First-principles data

mBEEF run on Al₃Ti₂Hf₂ (Cmmm, No. 65) finished: density of states N(E) averaged over approximately E_F ± 0.4 eV = 0.576 states/eV per atom
SevenNet-l3i5 (machine-learned potential) run on HfZrBi (Pnma), (001) surface, 14.2 Å film finished: γ_surf = 1.0 J m-2
HSE run on AlIn₅N₅As (P1, No. 1), Cd-for-In substitution (site 3 of 5), 1 in 10 (remark: doubtful: it includes the strain energy of another functional's geometry) finished: substitution energy E_sub = 0.8 eV
r²SCAN run on PtCu2Ag3 (Cm) finished: formation energy = 0.0 eV per atom
GGA-PBEsol run on BaPdGe3 (I4mm), (100) surface, 4.5 Å film finished: density of states N(E) averaged over approximately E_F ± 0.2 eV = 0.673 states/eV per atom
optB88-vdW run on Ta₂CSeTe (P3m1, No. 156), two-dimensional structure, 1 layer (remark: doubtful) finished: work function Φ = 5.3 eV
r²SCAN run on PbPdLa(101̄0) surface (P6̄2m, No. 189), 20.1 Å film finished: γ_surf = 1.0 J m-2
HSE run on BaMgAuAg (R3m), (11-20) surface, 7.1 Å film (remark: doubtful) finished: density of states N(E) averaged over approximately E_F ± 0.2 eV = 0.458 states/eV per atom
LDA run on RhFeTa₄, slab model of the (101) surface, about 8 Å thick, with Ru for the outermost Fe finished: work function Φ = 4.3 eV
HSE run on PtPdTe2Se2 (Pc), neutral Pt vacancy, 24-atom cell finished: calculated highest occupied to lowest unoccupied eigenvalue gap = 0.000 eV
HISS run on NaKRbSb(110) surface (F4̄3m, No. 216), 14.4 Å film finished: VBM depth below vacuum = 2.4 eV
r²SCAN run on Pt₂BaSb₂ (C2/m, No. 12) finished: a-axis lattice constant = 6.797 Å, unit-cell parameter b = 6.841 Å, lattice parameter c = 10.48 Å; vs observed: a = 6.702, b = 6.752, c = 10.474 Å (polycrystal, 295 K, powder X-ray diffraction, on the paper's own axes)
GGA-PBEsol run on Sn2BiSbTe5 (Cm), (010) surface, 9.3 Å film finished: CBM depth below vacuum = 4.2 eV
LDA run on TlCsF₂(010) surface (C2/m, No. 12), 8.3 Å film finished: VBM depth below vacuum = 5.5 eV
WC run on TiSi₃O₈ (P3, No. 143), B-for-Si substitution (site 2 of 3), 1 in 9 finished: total spin magnetic moment of the cell = 1 Bohr magnetons, maximum local spin moment = 0.211 Bohr magnetons
r²SCAN run on Cd2SeTe (I-42d), (110) surface, 8.9 Å film finished: CBM depth below vacuum = 4.0 eV